1. trigonal Nd$_2$O$_2$Te (No. 164): DFT (PBE) volume 22 Å3/atom [observed: Nd2O2Te (I4/mmm): volume 20.75 Å³/atom (diffraction)]
2. monoclinic BaINa$_3$O$_6$ (No. 5): r2SCAN meta-GGA mass of O$_2$ liberated in step 1 per unit mass of starting material 9.9 %